Calculated properties

crystal	symmetry	system	functional	volume [Å³/atom]	experiment
orthorhombic potassium lithium gallium arsenide K2LiGaAs2	No. 64	-	r²SCAN+rVV10	24	volume 24.63 Å³/atom (diffraction)
tetragonal zinc beryllium selenide ZnBe3Se4	No. 121	-	r2SCAN	18	-
delafossite AuAlO2	No. 166	-	r2SCAN	11	-
Cs3MgF5	P4/mmm	-	r2SCAN	20	-
orthorhombic indium gallium aluminum antimonide InGaAlSb3	No. 44	-	r²SCAN+rVV10	31	-
cubic VNi6Al intermetallic	No. 225	-	r²SCAN+rVV10	11	-
monoclinic Rb3SrNb4(PO4)8	No. 8	-	HSE06	16	-
rhombohedral Bi3AsTe6	No. 160	-	rev-vdW-DF2	33	-
orthorhombic molybdenum cobalt phosphide MoCoP	No. 62	-	r2SCAN	12	-
hexagonal GdHI2	No. 194	-	r²SCAN+rVV10	27	-
CaPt2Al2	P4/nmm	-	r2SCAN	18	-
rhombohedral lead tin telluride Pb3SnTe4	No. 166	-	r²SCAN+rVV10	34	-
La2SbI2	P-3m1	-	r²SCAN+rVV10	39	-
Y8Sc24N32Cl	C2	no spin	r2SCAN	12	-
Hf2Nb2Rh	I4/mmm	-	r2SCAN	18	-
monoclinic bismuth gold oxide BiAuO2	No. 15	-	r2SCAN	19	-
rock-salt TiB	Fm-3m	-	r2SCAN	12	TiB (Pnma): volume 10.67 Å³/atom (diffraction)
Be15Sn16CP32	P-4	-	r2SCAN	20	-
rhombohedral lead molybdenum sulfide PbMo6S8	No. 148	-	r2SCAN	19	volume 18.63 Å³/atom (diffraction)
tetragonal calcium hafnium oxide CaHfO3	No. 140	-	HSE06	13	-
rhombohedral chromium zirconium sulfide CrZr3S8	No. 166	-	r²SCAN+rVV10	22	-
orthorhombic protactinium vanadium boride PaVB4	No. 65	-	r2SCAN	10	-
orthorhombic CaB2C6	No. 66	nonmagnetic calculation	r2SCAN	11	-
In2SbTe	I41/amd	-	r²SCAN+rVV10	28	-
orthorhombic tantalum germanide TaGe	No. 62	-	r2SCAN	17	-
CsIn5S8	C2/m	-	r2SCAN	24	-
Zr5Al3N	P63/mcm	-	r2SCAN	18	-
hexagonal cadmium thorium molybdenum oxide CdThMo3O12	No. 176	-	HSE06	16	volume 15.54 Å³/atom (diffraction)
orthorhombic barium dysprosium oxide BaDy2O4	No. 62	-	r2SCAN	16	-
orthorhombic CaTi63 intermetallic	No. 42	-	r2SCAN	17	-
Fe7RhSe16	R-3	-	r2SCAN	16	-
rhombohedral Ba2Pd5Au12 intermetallic	No. 166	-	r2SCAN	20	-